Calculated properties

When YAg$_{2}$ [#139] is calculated with rSCAN, the density of states within about 0.2 eV of the Fermi level is 0.377 states/eV per atom and the mean Fermi velocity is 6.073 10⁵ m/s.
When Sc$_{4}$C$_{3}$ [#166] is calculated with PET-OMat-S+D3(BJ) (machine-learned potential), the lowest optical phonon at the zone centre (negative if imaginary) is 111.7 cm⁻¹.
We ran PBE0@PBE on Li$_{3}$Sb [#225] (at 1.5 GPa) and found that its calculated smallest direct gap is 3.937 eV. In experiments on Li3Sb (Fm-3m), the smallest direct gap is 3.1 eV (film, optical).
When YCuAs2 [P4/nmm] is calculated with DFT-LDA, the density of states within about 0.2 eV of the Fermi level is 0.250 states/eV per atom.
We ran DFT-LDA on calcite CaCO3 [R-3c] (+1.5% uniaxial strain along [0001]) (remark: doubtful) and found that its electron effective mass is 1.88 m_e.
We ran GGA-PBE on alpha-Zr [P63/mmc] and found that its density of states within about 0.2 eV of the Fermi level is 1.000 states/eV per atom.
When cubic Laves phase HfZn$_{2}$ is calculated with r²SCAN, the electron-phonon coupling constant λ is 0.712 and the electrons' mean free path at 300 K is 2.129 nm.
We ran GGA-PBEsol on Mg2SiSe4 [Fd-3m] (remark: doubtful: the gap is so narrow that the bands may be crossed or inverted) and found that its calculated band gap is 0.05 eV.
We ran AM05 on AuPd$_{2}$In [#164] (fixed AuAg$_{2}$In cell) (remark: doubtful) and found that its mean Fermi velocity is 5.509 10⁵ m/s.
We ran GGA-PBEsol on Hf4SiGe3S4 [I-42m] and found that its shear modulus (Hill average) is 94.03 GPa, its Young's modulus (Hill average) is 231.0 GPa, its highest zone-centre vibration of the computed cell is 345.5 cm⁻¹, its energy of mixing from HfSiS and HfGeS in the P4/nmm structure is 2.468 meV/atom, its Poisson's ratio (Hill average) is 0.229 and its longitudinal speed of sound in a polycrystal is 5.439 km/s.
When HfZrNb$_{2}$N$_{4}$ [#187] is calculated with r²SCAN, the density of states within about 0.2 eV of the Fermi level is 0.370 states/eV per atom, the shear modulus (Hill average) is 168.6 GPa, the Young's modulus (Hill average) is 425.0 GPa, the elastic constant C11 is 545.2 GPa, the elastic constant C12 is 182.2 GPa and the elastic constant C13 is 151.4 GPa.
We ran LAK on CsRbO$_{6}$Br$_{2}$ [#160] and found that its calculated band gap is 4.49 eV.
When ZnGeN$_{2}$ [#166] is calculated with GGA-PBEsol, the elastic Debye temperature is 587.3 K.
When ZrScRu$_{2}$ [#123] is calculated with DFT-LDA, the density of states within about 0.4 eV of the Fermi level is 0.478 states/eV per atom and the energy of mixing from ZrRu and ScRu in the Pm-3m structure is -57.71 meV/atom.
We ran PET-OMAD-S (machine-learned potential) on CsCl-type ScIr and found that its formation energy is -1.01 eV/atom. In experiments on it, the formation enthalpy is -179.4 kJ/mol (powder, direct synthesis calorimetry).
When antifluorite Na$_{2}$Te (ε_[001] = -1%, uniaxial) is calculated with GGA-PBE, the calculated smallest direct gap is 2.033 eV.